Computed values

- TiTaCo6 (space group P4/mmm), +2% uniaxial strain along [100]: PBEsol lattice constant c 7.052 Å, density 10.69 g/cm³, mean distance to the nearest neighbour 2.485 Å, shortest distance from Co to its first shell of neighbours 2.474 Å, longest distance from Co to its first shell of neighbours 2.553 Å, mean transverse strain -0.668 %
- GaCl2 (space group Pnna), +3% biaxial strain in the (001) plane: PBEsol (remark: doubtful) lattice constant c 9.380 Å, strain normal to the (001) plane -1.222 % [experimental value: GaCl2 (Pnna): a = 7.223, b = 9.721, c = 9.542 Å (diffraction, on the paper's own axes)]